Simulation summary

TaHf$_{3}$O (Pm$\bar{3}$m) was studied in r²SCAN, where its bulk modulus B$_{0}$ equals 169 GPa. Within r²SCAN, CoTa$_{3}$B$_{5}$ (P$\bar{6}$2m) is found to have a bulk modulus B$_{0}$ of 305 GPa. Measurements on CuGaO2 (R-3m) find a bulk modulus of 202 GPa (delafossite, powder). 3R-copper gallium oxide was studied in r²SCAN, where its bulk modulus B$_{0}$ equals 175 GPa. In experiments on KTaO3 (Pm-3m), the bulk modulus is 235 GPa (cubic perovskite, adiabatic). KTaO3 (Pm-3m) was studied in r²SCAN, where its bulk modulus B$_{0}$ equals 209 GPa. Within r²SCAN, Ca4Au2O9 (P-3c1) is found to have a bulk modulus B$_{0}$ of 114 GPa. Within r²SCAN, spinel Sn$_{2}$GeN$_{4}$ is found to have a bulk modulus B$_{0}$ of 203 GPa. Within r²SCAN, AlRe$_{6}$Zr$_{6}$Si$_{5}$ (P$\bar{6}$2c) is found to have a bulk modulus B$_{0}$ of 213 GPa. Within r²SCAN, AlV$_{2}$Ta (Fm$\bar{3}$m) is found to have a bulk modulus B$_{0}$ of 153 GPa. Within r²SCAN, MnZnO$_{2}$ (P3m1) is found to have a bulk modulus B$_{0}$ of 131 GPa. Ta$_{4}$CuNa$_{3}$O$_{12}$ (Pm) was studied in r²SCAN, where its bulk modulus B$_{0}$ equals 146 GPa. Within r²SCAN, Zr$_{2}$Te (P6$_{3}$/mmc) is found to have a bulk modulus B$_{0}$ of 96 GPa. HfTi3N4 (Cmmm) was studied in r²SCAN, where its bulk modulus B$_{0}$ equals 285 GPa.